DFT results

According to PBEsol, cadmium diarsenide (CdAs$_{2}$) (space group I4$_{1}$22, tetragonal) has an average volume per atom of 24.7 Å³/atom.

According to CHGNet 0.3.0 (machine-learned potential), InAl$_{3}$As$_{2}$P$_{2}$ (space group Pmm2, orthorhombic) (2/2 SL) has an average volume per atom of 23.3 Å³/atom.

According to PBEsol, V$_{6}$NiSi (space group Pm-3, cubic) (1/1 SL) has an average volume per atom of 12.5 Å³/atom.

According to PBE, HfVAl$_{2}$Sb$_{2}$ (space group F222, orthorhombic) has an average volume per atom of 19.1 Å³/atom.

According to LDA, KNbO3 (space group Pm-3m) has an average volume per atom of 12.3 Å³/atom. As measured, KNbO3 (P4mm) has a volume of 12.98 Å³/atom (diffraction).

At the PBE level, TiTaWVC$_{2}$ (space group Pm, monoclinic) (2/2 SL) shows an average volume per atom of 12.6 Å³/atom.

At the rigid-ion Morse (force field) level, MgZnO$_{2}$ (space group P-4m2, tetragonal) (2/2 SL) shows an average volume per atom of 11.9 Å³/atom.

According to PBEsol, Ga2SbAs (space group Pmn21) (2 + 2 superlattice) has an average volume per atom of 25.5 Å³/atom.

At the SevenNet-l3i5 (machine-learned potential) level, Ru2Co2Zn2SiGe (space group P-4m2) (1 + 1 superlattice) shows an average volume per atom of 12.6 Å³/atom.

According to EAM (force field), CoPtNi (space group P3m1, trigonal) has an average volume per atom of 12.2 Å³/atom.

According to r2SCAN, BaSrO$_{4}$ (space group Pmmn, orthorhombic) (2/2 SL) has an average volume per atom of 15.2 Å³/atom.

At the PBEsol level, cubic LAO (space group Pm-3m, cubic) shows an average volume per atom of 10.7 Å³/atom. Experimentally, LaAlO3 (Pm-3m) has a volume of 11.08 Å³/atom (diffraction).